Calculated properties

1. Rb2KTcO4 in I-4: r2SCAN+D3(BJ) (remark: without LO-TO splitting) highest zone-center phonon 807 cm⁻¹
2. Li2O (lithium oxide) in Fm-3m, No. 225, +1.6% biaxial strain in the (110) plane: r2SCAN-L volume 8.1 Å³ per atom; vs experiment: unstrained Li2O (Fm-3m): volume = 8.26 Å³/atom (diffraction)
3. Ag2Ga2GeO6 in C2/m, No. 12: GGA-PBEsol bulk modulus 121 GPa
4. defect chalcopyrite manganese gallium selenide: DFT-LDA magnetic moment 0.71 μB per atom
5. ZrGeS3Se in Cmc21, No. 36: DFT-LDA formation energy -1.10 eV per atom
6. In3GaAs4 in P-43m, No. 215, on the lattice of In3GaSb4: HSE computed band gap 0.00 eV; vs experiment: unstrained In3GaAs4 (alloy, F-43m): band gap = 0.57 eV (13 K, photoluminescence)
7. InB5P4As2 in P3m1, No. 156: HSE (remark: doubtful: the cell is unstable against strain in DFT) elastic constant C11 282.5 GPa, elastic constant C12 63.88 GPa, elastic constant C13 7.52 GPa, elastic constant C33 60.60 GPa, elastic constant C44 -8.48 GPa
8. Zr4InGa in I422, No. 97: PET-OMAD-S (machine-learned potential) lowest optical phonon at the zone centre (negative if imaginary) 77.30 cm⁻¹
9. Cs3RbC4N4 in Fmm2, No. 42: HSE formation energy -0.30 eV per atom
10. C2V3Mo in P-3m1: PET-OMat-S (machine-learned potential) bulk modulus 216 GPa
11. AgCuAl in P-6m2, No. 187: SevenNet-0 (machine-learned potential) (remark: without LO-TO splitting) highest zone-center phonon 279 cm⁻¹
12. 1T-palladium diselenide: PET-OMAD-S (machine-learned potential) (remark: doubtful: it relaxed to a cell whose proportions differ from the given one's by over 8%) volume 19.0 Å³ per atom; vs experiment: PdSe2 (Pbca): volume = 21.20 Å³/atom (diffraction)
13. SrCaBi3 in C2/c, No. 15: r²SCAN density of states within about 0.4 eV of the Fermi level 0.396 states/eV per atom, shear modulus (Hill average) 16.14 GPa, Young's modulus (Hill average) 42.58 GPa, highest zone-centre vibration of the computed cell 153.1 cm⁻¹, energy of mixing from Ca2Bi3 and Sr2Bi3 in the Immm structure 9.519 meV/atom, Poisson's ratio (Hill average) 0.319
14. CrB-type YGe, -2.4% uniaxial strain along [100]: HSE lowest optical phonon at the zone centre (negative if imaginary) 112.1 cm⁻¹
15. GaAlS2Se in Cm, No. 8, -2.4% uniaxial strain along [010]: rSCAN computed smallest direct gap 2.535 eV
16. W6PtAl in Pm-3: GGA-PBEsol volume 15.4 Å³ per atom
17. InSb (indium antimonide) in Cmcm, No. 63, +3.6% biaxial strain in the (010) plane: HSE computed band gap 0.00 eV; vs experiment: unstrained InSb (F-43m): band gap = 0.16 eV
18. CaPdBi2O6 in R3, No. 146, on the lattice of SrPdBi2O6: BEEF-vdW computed smallest direct gap 1.029 eV
19. SnSi3 in Cm, No. 8, +1.5% biaxial strain in the (001) plane: HSE (remark: without LO-TO splitting) highest zone-center phonon 484 cm⁻¹
20. Al2NP in Pmn21, No. 31, at 3 GPa: MS2 volume 14.2 Å³ per atom
21. TaMo6 in R-3m, No. 166, +2% biaxial strain in the (0001) plane, other dimensions held: MACE-MPA-0 (machine-learned potential) lowest optical phonon at the zone centre (negative if imaginary) 135.7 cm⁻¹
22. Ca2Cd2SiGe in Imma: GGA-PBEsol transverse speed of sound in a polycrystal 2.641 km/s, elastic Debye temperature 307.8 K
23. In5PAs2Sb2 in C2/m, No. 12: r²SCAN lowest optical phonon at the zone centre (negative if imaginary) 42.07 cm⁻¹
24. AuRhIn2 in P4/mmm, No. 123: GGA-PBEsol density of states within about 0.2 eV of the Fermi level 0.452 states/eV per atom, mean Fermi velocity 6.771 10⁵ m/s, Drude plasma energy (mean over directions) 6.333 eV, Drude plasma energy (in the basal plane) 6.612 eV, Drude plasma energy (along c) 5.734 eV, resistivity times mean free path, ρλ (mean over directions) 9.982 10⁻¹⁶ Ω m²